Simulation summary

| compound | symmetry | case | theory | remark | result | lab value |
|---|---|---|---|---|---|---|
| HgKO2Rb | No. 107 | +1.2% uniaxial strain along [001] | GGA-PBE | - | V/N 24.4 Å³/atom | - |
| GeNi2Si | No. 25 | +3% uniaxial strain along [100], other dimensions held | MACE-MPA-0 (machine-learned potential) | doubtful | strain energy 5.567 meV atom⁻¹; stress along the uniaxial loading direction (positive for tension) 4.666 GPa | - |
| Cl2CuLi | No. 166 | at 9 GPa | HSE | - | calculated minimum vertical band gap 4.864 eV | - |
| MgSnCSe | R3m | -2.4% uniaxial strain along [11-20] | GGA-PBEsol | - | unit-cell parameter a 3.855 Å; lattice constant c 20.30 Å; density 4.544 g/cm3; mean nearest-neighbour distance 2.241 Å; distance from tin to the closest atom in its first coordination shell 2.016 Å; longest center-to-vertex distance in the Sn coordination polyhedron 2.016 Å | - |
| orthorhombic tridymite (SiO2) | C2221 | -1% uniaxial strain along [100] | GGA-PBE | - | unit-cell parameter a 4.983 Å; lattice parameter b 8.900 Å; lattice constant c 8.364 Å; density 2.152 g/cm3; mean nearest-neighbour distance 1.621 Å; distance from silicon to the closest atom in its first coordination shell 1.616 Å | SiO2 (C2221): a = 5.034, b = 8.755, c = 8.212 Å (diffraction, on the paper's own axes); unstrained SiO2 (α-tridymite, C2221): density = 2.26 g/cm³ (natural mineral) |
| Bi2Te3 | No. 166 | - | LDA | - | V/N 33.1 Å³/atom | volume = 33.87 Å³/atom (diffraction) |
| AlAs3In2 | No. 156 | - | HSE | - | calculated minimum vertical band gap 0.768 eV | - |
| Mo2S3Se5W2 | No. 156 | +1.5% biaxial strain in the (0001) plane | rSCAN | - | calculated band gap 0.60 eV | - |
| wurtzite CGe | No. 186 | - | WC | - | V/N 12.1 Å³/atom | - |
| CoIrRuSi6 | No. 107 | - | GGA-PBEsol | - | E_form -0.46 eV/atom | - |
| AgCu2Ni | No. 119 | +1.2% uniaxial strain along [110] | GGA-PBEsol | - | calculated band gap 0.00 eV | - |
| α-O3Rh2 | - | +1% biaxial strain in the (0001) plane | HSE | - | calculated minimum vertical band gap 2.623 eV | unstrained O3Rh2 (III, Pbca): band gap = 1.2 eV |
| CoNi2Ru | No. 160 | - | GGA-PBE | - | calculated band gap 0.00 eV | - |
| GeO8SnZr2 | No. 35 | - | GGA-PBEsol | - | harmonic mean of the directional hole effective masses 1.854 m_e | - |
| AlIn3O6 | No. 8 | - | MACE-MPA-0 (machine-learned potential) | - | lowest ω_opt(Γ) (< 0 if imaginary) -84.65 cm⁻¹ | - |
| BrISn | - | atomically thin sheet | r²SCAN | - | harmonic mean of the directional hole effective masses 1.084 m_e | - |
| Ge5Si9 | R3m | +1.5% uniaxial strain along [0001], other dimensions held | GGA-PBE | - | calculated band gap 0.44 eV | - |
| FeIn2O6Ru | No. 146 | - | MACE-MPA-0 (machine-learned potential) | - | Hill shear modulus 47.21 GPa; polycrystalline Young's modulus (Hill) 127.6 GPa; C11 229.5 GPa; C12 134.8 GPa; C13 105.8 GPa; C33 165.4 GPa | - |
| CdGa2Se4 | No. 82 | on the lattice of CdGa2S4 | GGA-PBEsol | - | εs 11.2 | unstrained CdGa2Se4 (I-4): static permittivity = 9.7 (in the basal plane) |
| Fe3InO6 | No. 146 | - | PET-OMat-S (machine-learned potential) | - | lowest ω_opt(Γ) (< 0 if imaginary) 137.8 cm⁻¹ | - |
| Cu2LaSb4Y | No. 99 | -1.2% uniaxial strain along [100] | GGA-PBEsol | - | electronic DOS in a window of about ±0.2 eV centered on the Fermi energy 0.293 states/eV per atom; strain energy 1.007 meV atom⁻¹; stress along the uniaxial loading direction (positive for tension) -1.200 GPa | - |
| F3Ga4N3 | No. 5 | - | HSE06@PBE | - | calculated band gap 2.59 eV | - |
| InAlO3 | R32 | - | vdW-DF-cx | doubtful: it includes the strain energy of another functional's geometry | E_form -2.34 eV/atom | - |
| GeO5W | No. 6 | on the lattice of SnWO5 | GGA-PBEsol | - | mean nearest-neighbour distance 1.841 Å; mean distance between the germanium site and the 5 closest atoms 1.999 Å | - |
| Nb3Sn | No. 194 | - | PW91 | - | electronic DOS in a window of about ±0.2 eV centered on the Fermi energy 1.204 states/eV per atom | - |
| AgGaMg2S4 | No. 31 | - | r²SCAN | - | E_form -1.15 eV/atom | - |
| Al3B5N8 | No. 25 | - | HSE06@PBE | - | calculated minimum vertical band gap 4.104 eV | - |
| Al5AsSb4 | No. 123 | - | LAK | doubtful: it includes the strain energy of another functional's geometry | E_form 0.46 eV/atom | - |
| gamma-N4Si3 | No. 227 | - | PBE+D3 | - | calculated band gap 3.35 eV | band gap = 4.8 eV (cubic spinel, powder, soft X-ray absorption and emission spectroscopy) |
| MoNiRu2 | No. 187 | - | PET-OMat-S (machine-learned potential) | - | Hill shear modulus 103.9 GPa; polycrystalline Young's modulus (Hill) 272.9 GPa; C11 379.6 GPa; C12 176.3 GPa; C13 164.4 GPa; C33 427.2 GPa | - |
| Pa3Sb4 | No. 220 | +1% uniaxial strain along [110] | r²SCAN | - | density 10.21 g/cm3; mean nearest-neighbour distance 3.118 Å; distance from antimony to the closest atom in its first coordination shell 3.115 Å; longest center-to-vertex distance in the Sb coordination polyhedron 3.462 Å; average lateral strain -0.293 % | - |
| Ni2PtSi4Zr | No. 6 | - | GGA-PBEsol | - | unit-cell parameter a 5.020 Å; lattice parameter b 3.537 Å; lattice constant c 6.324 Å; density 7.652 g/cm3; mean nearest-neighbour distance 2.350 Å; β angle of the conventional unit cell 94.16 deg | - |